Calculated properties

Mo3VS2Te6 (Pmm2, No. 25), +3% biaxial strain in the (010) plane, other dimensions held; rev-vdW-DF2; average nearest-neighbor distance ⟨d_NN⟩ 2.625 Å; shortest Te–neighbor distance in the first coordination shell 2.682 Å; longest Te bond length in the first coordination shell 2.805 Å
Co2P (Pnma), -0.75% uniaxial strain along [001]; SevenNet-0 (machine-learned potential); atomic volume 10.6 Å^3/atom [observed: unstrained Co2P (Pnma): volume 10.92 Å³/atom (diffraction)]
TaNbC2 (P-6m2, No. 187), on the lattice of TaNbN2; PBEsol (remark: without LO-TO splitting); maximum zone-center phonon frequency (no LO-TO splitting) 744 cm-1
ZnSn2GeO4 (Cm), +1.2% biaxial strain in the (100) plane; MACE-MPA-0 (machine-learned potential); strain energy 1.905 meV/atom; mean in-plane stress σ_∥ (positive = tensile) 1.492 GPa